Task: estimate the hybrid DFT (HSE06) result for La on the Y site (La_Y) in tetragonal InY2Zn2 [No. 127] (1 in 12).
Answer: average DOS within approximately ±0.4 eV of the Fermi level 0.572 states/eV per atom

Q: What does MS1 give for tetragonal Si2TaTiV2 [No. 99] (remark: doubtful: it includes the strain energy of another functional's geometry)?
A: The formation energy referenced to the P4/nmm phases of TaVSi and TiVSi is -18.19 meV/atom.

Q: What does N12 give for Ta2Co3Ni3Al4 [I4/mmm]?
A: The average DOS within approximately ±0.4 eV of the Fermi level is 0.674 states/eV per atom and the formation energy referenced to the P4/mmm phases of TaCo3Al2 and TaNi3Al2 is 10.03 meV/atom.

Task: estimate the HSE12 result for hexagonal Al6FeGe2 (10-10) [No. 189] (5.8 Å film) (remark: doubtful).
Answer: vacuum work function 3.9 eV

Task: estimate the hybrid DFT (HSE06) result for tetragonal CaCu2O4 [No. 88].
Answer: calculated maximum bandgap in the neighbourhood of the Fermi energy 2.186 eV and calculated energy gap between occupied and unoccupied states 2.186 eV

Task: estimate the DFT (PBEsol) result for Ca2Rh4AlSi3 [C222] (remark: doubtful: it relaxed to a cell whose proportions differ from the given one's by over 8%).
Answer: average DOS within approximately ±0.4 eV of the Fermi level 0.448 states/eV per atom

Task: estimate the optB86b-vdW result for neutral Ga on the Hf site (Ga_Hf) (14-fold site) in hexagonal CuGa2Hf6 [No. 189] (27-atom cell, from the pure elements) (remark: doubtful: it includes the strain energy of another functional's geometry).
Answer: formation energy E_f -0.3 eV

Task: estimate the SCAN+rVV10 result for Ba2In2O5 [C2/m].
Answer: calculated min. direct gap 2.285 eV
When Ba2In2O5 (Ima2) is measured, the optical gap is 2.94 eV (at an unstated temperature, by diffuse reflectance spectroscopy, on a polycrystal).

Task: estimate the rVV10 result for Ge on the Bi site (Ge_Bi) (site 3 of 3) in monoclinic Bi3InTe6 [No. 8] (1 in 9).
Answer: cell length a 7.660 Å, lattice parameter b 4.454 Å, length of lattice vector c 20.42 Å, average of the 6 shortest interatomic distances from the doping site 3.110 Å and change in cell volume per atom -2.083 %

Task: estimate the DFT (PBEsol) result for a (010) film of Pd6Cu5Ge (about 13 Å thick (on the ordered crystal's own axes)).
Answer: average DOS within approximately ±0.2 eV of the Fermi level 0.323 states/eV per atom

Q: What does hybrid DFT (HSE06) give for the (010) surface of monoclinic diantimony triselenide (Sb2Se3) [No. 11] (4.0 Å film)?
A: The calculated bandgap is 2.4 eV.
Experiment gives bulk Sb2Se3 (phase not stated) a band gap of 1.2 eV (direct, approximate value).

Q: What does DFT (PBEsol) give for a neutral N vacancy in Zr3N2 [Immm] (35-atom cell, Zr-rich)?
A: The formation energy E_f is 0.2 eV.

Task: estimate the PET-OMat-S (machine-learned potential) result for monoclinic GaKSe2 (001) [No. 15] (10.7 Å film).
Answer: surface energy γ 0.3 J m⁻²

Task: estimate the r²SCAN+D3(BJ) result for F substituting for O (site 4 of 8) in LaAlTa2O8 [Cm] (12.5% F) (remark: doubtful).
Answer: net spin magnetic moment per cell 0.333 Bohr magnetons and max. atomic spin moment ms 0.076 Bohr magnetons

Q: What does DFT (PBEsol) give for W substituting for Bi (9-fold site) in Ca5Bi3O [Fmmm] (1 in 12)?
A: The substitution energy E_sub is 7.0 eV.

Task: estimate the PBEsol+DMFT result for Fe5Ir6Ga [C2/m] (remark: not the ground state).
Answer: calculated bandgap 0.0 eV

Task: estimate the DFT (PBEsol) result for monoclinic AlAuS2 [No. 13].
Answer: bulk modulus K 85 GPa

Q: What does HSE03 give for hexagonal Ca3CuIn3Si2 (10-10) [No. 189] (6.2 Å film)?
A: The calculated bandgap is 0.0 eV.

Q: What does DFT (PBEsol) give for the (110) surface of MgHfZrAg [P4mm] (4.5 Å film)?
A: The vacuum work function is 3.7 eV.

Q: What does r²SCAN-L give for Pt on the Ir site (Pt_Ir) (next to 4 Ir and 4 Ni) in orthorhombic Ir5La2Ni5 [No. 47] (1 in 10) (remark: doubtful: it includes the strain energy of another functional's geometry)?
A: The substitution energy E_sub is -0.3 eV.

Q: What does BEEF-vdW give for the neutral Au vacancy (V_Au) (10-fold site) in tetragonal Au6Cu [No. 123] (28-atom cell)?
A: The average DOS within approximately ±0.4 eV of the Fermi level is 0.287 states/eV per atom.

Q: What does DFT (r2SCAN) give for tetragonal CoSnTi4 (101) [No. 124] (6.0 Å film)?
A: The mean distance to the closest neighbouring atom is 2.469 Å, the film thickness (nucleus to nucleus) is 5.033 Å and the minimum interatomic distance is 2.262 Å.

Q: What does DFT (r2SCAN) give for the neutral Sb vacancy (V_Sb) in rhombohedral SbSc2Te [No. 166] (28-atom cell)?
A: The average DOS within approximately ±0.4 eV of the Fermi level is 0.603 states/eV per atom.

Q: What does hybrid DFT (HSE06) give for tetragonal CoMgSn [No. 129]?
A: The calculated bandgap is 0.0 eV.